Simulation summary

Within HSE12s, a Li4OBr2(100) slab in No. 139 (9.7 Å thick layer) is found to have a calculated min. direct gap of 5.250 eV.
A (11-20) film of MgCN2 (about 8 Å thick, with Ba for the outermost Mg) was studied in r2SCAN, where its calculated min. direct gap equals 2.465 eV.
a KNa2VO4(100) slab in No. 121 (8.6 Å thick layer) was studied in PBEsol, where its calculated min. direct gap equals 3.426 eV.
Within HISS+SOC, an AgSbSe(010) slab in No. 62 (6.4 Å thick layer) is found to have a calculated min. direct gap of 1.554 eV.
The (010) surface of antimony(III) selenide (Sb2Se3) in No. 11 (8.0 Å thick layer) was studied in SOGGA, where its calculated min. direct gap equals 1.271 eV. As measured, bulk Sb2Se3 (phase not stated) has a smallest direct gap of 1.17 eV (polycrystal, stoichiometric).
Within HSEsol, a GaAl4PAs4(100) slab in No. 44 (8.0 Å thick layer) is found to have a calculated min. direct gap of 1.881 eV.
Within r2SCAN, Co2MoSi3 in No. 160 is found to have a calculated min. direct gap of 1.086 eV.
Within r2SCAN+D3(BJ), a sheet of Bi2PoSe2 in R3m (2 layers) is found to have a calculated min. direct gap of 0.428 eV.
Within HSE03, the (010) surface of CaLaCuTe3 in P21/m (8.6 Å film) is found to have a calculated min. direct gap of 1.898 eV.
scheelite-type BaWO4 in I41/a was studied in rSCAN, where its calculated min. direct gap equals 5.152 eV.
Within r2SCAN+D3(BJ), LaH2I in No. 164 is found to have a calculated min. direct gap of 2.997 eV.
A sheet of TlCuS in P4/nmm (1 layer) was studied in evGW0@r2SCAN, where its calculated min. direct gap equals 1.523 eV.
a CdHg3ZnTe5(11-20) slab in No. 160 (6.8 Å thick layer) was studied in LDA, where its calculated min. direct gap equals 1.125 eV.
Within PBEsol, a La2STe2(010) slab in No. 36 (8.8 Å thick layer) is found to have a calculated min. direct gap of 1.399 eV.
Within HSE06, the (001) surface of potassium iododichloride (KICl2) in No. 15 (17.3 Å thick layer) is found to have a calculated min. direct gap of 3.542 eV.
Within HSE06, a CsKO(001) slab in No. 12 (20.3 Å thick layer) is found to have a calculated min. direct gap of 1.441 eV.
CuSe2Cl in P21/c was studied in rVV10, where its calculated min. direct gap equals 0.603 eV. When it is measured, the optical gap is 1.6 eV (single crystal, 298 K, spectral reflectance).
Zn3STe2 in Imm2 was studied in HISS, where its calculated min. direct gap equals 2.361 eV.
a Cd3Se2Te(100) slab in No. 44 (13.2 Å thick layer) was studied in LDA, where its calculated min. direct gap equals 0.992 eV.
Within HSE12, the (110) surface of barium chromate(VI) (BaCrO4) in No. 141 (5.6 Å thick layer) is found to have a calculated min. direct gap of 4.825 eV. When bulk BaCrO4 (Pnma) is measured, the band gap is 2.6 eV.
The (001) surface of Sr2NbN3 in C2/c (12.5 Å film) was studied in r2SCAN+SOC, where its calculated min. direct gap equals 2.256 eV.
a Rb2CaSn2Se4(010) slab in No. 12 (8.3 Å thick layer) was studied in HSE12s, where its calculated min. direct gap equals 1.737 eV.
Within PBEsol, an ordered Zr0.5Ti0.5O2(100) slab in No. 113 (7.1 Å thick layer) is found to have a calculated min. direct gap of 2.679 eV. Measurements on bulk Zr0.5Ti0.5O2 (alloy, Pbcn) find a band gap of 3.65 eV (diffuse reflectance at room temperature).
The (010) surface of Ga2PAs in P21/m (9.8 Å film) was studied in HSE06, where its calculated min. direct gap equals 1.536 eV. Experiment gives GaP0.5As0.5 (alloy, F-43m) a smallest direct gap of 2.04 eV (polycrystal, 1e+17 carriers per cm³, 300 K, electroreflectance).
The (100) surface of AcZnAsO in P4/nmm (6.2 Å film) was studied in mTASK, where its calculated min. direct gap equals 1.872 eV.
Within PBEsol, the (110) surface of magnesium tin nitride (MgSnN2) in No. 122 (6.8 Å thick layer) is found to have a calculated min. direct gap of 0.904 eV. Experiment gives bulk MgSnN2 (alloy, Fm-3m) a band gap of 2.3 eV.
Within HSE06, AgHg2AlSe4 in No. 121 is found to have a calculated min. direct gap of 0.943 eV.
The (11-20) surface of HgZn4Se2Te3 in R3m (4.2 Å film) was studied in HSE06, where its calculated min. direct gap equals 2.874 eV.
AgZnInTe3 in No. 8 was studied in HSE06, where its calculated min. direct gap equals 1.002 eV.
Within HSE06, an YTaN2O(100) slab in No. 62 (11.4 Å thick layer) is found to have a calculated min. direct gap of 3.231 eV. As measured, bulk YTaN2O (alloy, Pnma) has a band gap of 2.1 eV (diffuse reflectance).
Within HSE06, the (010) surface of zinc telluride (ZnTe) in No. 59 (19.8 Å thick layer) is found to have a calculated min. direct gap of 2.259 eV. Measurements on bulk ZnTe (F-43m) find a band gap of 2.3 eV (300 K).
Within HSE06, a Pb3CdS4(100) slab in No. 44 (6.1 Å thick layer) is found to have a calculated min. direct gap of 1.292 eV.